## O<sub>3</sub>SnTi (space group I4/m, tetragonal)
hybrid DFT (HSE06) results
theoretical E<sub>gap</sub>: 2.57 eV
experiment: O3SnTi (R-3): band gap 1.82 eV (powder, diffuse reflectance)

## C<sub>3</sub>Sc<sub>4</sub> (space group I-43d, cubic)
hybrid DFT (HSE06) results
theoretical E<sub>gap</sub>: 0.97 eV